PtB (R-3m)
functional: time-dependent LDA
main peak of electron energy loss by TDDFT: 30.0 eV

TlAsS2 (R-3)
functional: r²SCAN+rVV10
volume: 27.0 Å³/atom
lab value: TlAsS2 (P21/c): volume 25.61 Å³/atom (diffraction)

HfMgN₂ (I4₁/amd), temperature: 300
functional: Boltzmann equation in PET-MAD (on a structure that the potential relaxed and DFT didn't)
free path beyond which half of the heat is carried at 300 K by the Boltzmann equation in a learned potential: 156.1 nm

Hg₂Sb₄O₅Br₄ (P2₁/c)
functional: hybrid DFT (HSE06)
theoretical band gap: 3.22 eV

Ba3CN3 (P63/m)
functional: r²SCAN+rVV10
spin polarisation of the current, negative for the minority spin: 0.0 %
root-mean-square Fermi velocity: 2.93 10⁵ m/s
lowest plasma frequency of any direction: 0.37 eV
resistivity times mean free path: 110.1 10⁻¹⁶ Ω m²
resistivity times mean free path, along the best axis: 40.7 10⁻¹⁶ Ω m²
resistivity times mean free path, along the worst axis: 742.9 10⁻¹⁶ Ω m²

RbCl₃ (P6₃/mmc)
functional: r²SCAN+rVV10
magnetic moment: 0.00 μB/atom

Cu₂Mg₂Ca₃As₄ (P-3m1)
functional: r²SCAN+rVV10
formation energy: -1.02 eV/atom

La2ScBi3Te2 (I4/mmm), pair: Bi Te
functional: PET-MAD, in a cluster expansion on structures that the potential relaxed and DFT didn't
remark: or higher
temperature of full disorder by a learned potential's cluster expansion: 4000 K

double perovskite WZnBa₂O₆
functional: DFT (r2SCAN)
remark: without LO-TO splitting
highest zone-center phonon: 813 cm-1
lab value: highest zone-centre phonon 822 cm⁻¹ (powder, Raman)

TiAl3-type TlPd₃ (I4/mmm)
functional: anisotropic Eliashberg theory in r²SCAN
superconducting temperature by anisotropic Eliashberg theory in r2SCAN: 0.0 K

ThGeS (I4/mmm), wavelength: 633, thickness: 10
functional: r²SCAN+rVV10, from the optical spectrum
plasma energy of the free electrons: 4.46 eV

NaSbS₂ (Pm)
functional: DFT (r2SCAN)
hole mass in the heaviest direction: 0.62 mₑ
density-of-states mass of the holes: 0.30 mₑ
holes' distance to the next band at their edge: 1.17 eV
holes' least distance to the next band, among the states near their edge: 1.03 eV